DD-RSH-CAM predicts that tetragonal PbTiO3 (under uniaxial strain of +0.75% in the [110] direction) has a calculated E_gap of 3.56 eV.
TPSS predicts that Cs2Sb2STe2Se (P1) (remark: doubtful: it includes the strain energy of another functional's geometry) has a heat of formation of -0.65 eV/atom.
HSE06 predicts that CuGeBi (P3m1) has a calculated E_gap of 0.00 eV.
r2SCAN+D3(BJ) predicts that chalcopyrite CuGaSe2 (I-42d) (+0.75% biaxial strain in the (110) plane) has a V/N of 21.7 Å³/atom. When unstrained CuGaSe2 (I-42d) is measured, the volume is 21.76 Å³/atom (293 K, diffraction).